{"formula": "LaGe₂", "sg": "Cmmm", "xc": "r²SCAN", "volume-normalized absorption cross section of a small nanosphere in water (400–700 nm) [μm²/μm³]": 15, "volume-normalized absorption cross section of a small nanosphere in water (700–1350 nm) [μm²/μm³]": 6.0}
{"formula": "Fr2U3S8", "sg": "C2/m", "xc": "r²SCAN+rVV10", "formation energy per atom [eV/atom]": -1.61}
{"formula": "Ti₄Pt₂In₅", "sg": "P2/m", "xc": "r²SCAN", "net spin moment [μB/atom]": 0.00}
{"formula": "Cs2RuBr5Cl", "sg": "I4mm", "xc": "r²SCAN+rVV10", "electron effective mass in the ab plane [m_e]": 20, "electron effective mass along [001] [m_e]": 23}
{"formula": "LaCrSb₃", "sg": "Pbcm", "xc": "r²SCAN+rVV10", "shear modulus [GPa]": 35.5, "Young's modulus of elasticity [GPa]": 90.4, "Poisson's ratio": 0.27, "calculated density [g/cm³]": 7.13, "bulk modulus −V(∂P/∂V) [GPa]": 66.7, "elastic anisotropy (universal index)": 0.23, "measured": "bulk modulus = 79.8 GPa (orthorhombic Pbcm, 300 K, synchrotron powder XRD in diamond anvil cell)"}
{"formula": "Cd₂TcBr₈", "sg": "C2/m", "xc": "r²SCAN+rVV10", "valence-band density-of-states effective mass [m_e]": 6.2, "hole effective density of states (Nv) at 300 K [per cm³]": 3.9e+20, "spacing between the uppermost valence band and the next one of like spin [eV]": 0.07}
{"formula": "Ti₅CoZn₄", "sg": "P4/mmm", "xc": "r²SCAN", "formation energy per atom [eV/atom]": -0.26}
{"formula": "ordered Ti₂Te₂.₅S₀.₅", "sg": "C2/m", "xc": "r²SCAN", "Bader volume averaged over Ti sites [Å³]": 10.9, "Bader volume averaged over Te sites [Å³]": 34.0, "Bader volume averaged over S sites [Å³]": 21.6}
{"formula": "Ca₂LaBi₅", "sg": "I4/mmm", "xc": "r²SCAN+rVV10", "bulk modulus B [GPa]": 51}
{"formula": "Ba3MgZn2", "sg": "P4/mmm", "xc": "r²SCAN", "first-neighbor distance r(Ba–Zn) [Å]": 3.51, "first-neighbor distance r(Ba–Mg) [Å]": 3.78}
{"formula": "CuAl₃As₂Se₂", "sg": "P-4m2", "xc": "r²SCAN", "shear modulus [GPa]": 36.9, "Young's modulus of elasticity [GPa]": 95.0, "Poisson's ratio": 0.29, "calculated density [g/cm³]": 4.22, "bulk modulus −V(∂P/∂V) [GPa]": 73.8, "elastic anisotropy (universal index)": 0.59}
{"formula": "V₃Au₂", "sg": "I4/mmm", "xc": "r²SCAN", "theoretical bandgap [eV]": 0.00}
{"formula": "Pd₆PtAu₅", "sg": "Immm", "xc": "r²SCAN", "resistivity × MFP, worst axis [×10⁻¹⁶ Ω m²]": 12.2}
{"formula": "Hf₈C₅N₃", "sg": "R-3m", "xc": "r²SCAN", "average partial charge on hafnium by Bader partitioning [e]": 2.09, "average partial charge on carbon by Bader partitioning [e]": -2.18, "average partial charge on nitrogen by Bader partitioning [e]": -1.93}
{"formula": "LaAg2Bi2", "sg": "Cmcm", "xc": "r²SCAN+rVV10", "L*": 76, "a* value": 1, "b* coordinate in CIELAB colour space": -2, "chroma C*": 2}
{"formula": "K2B10O14(OH)4·H2O", "sg": "P-1", "xc": "r²SCAN", "K 3p orbital occupancy per atom": 6.0, "occupied K 3p band centre relative to the VBM [eV]": -10.59, "H 1s orbital occupancy per atom": 0.4, "occupied H 1s band centre relative to the VBM [eV]": -6.25, "B 2p orbital occupancy per atom": 1.1, "occupied B 2p band centre relative to the VBM [eV]": -4.68}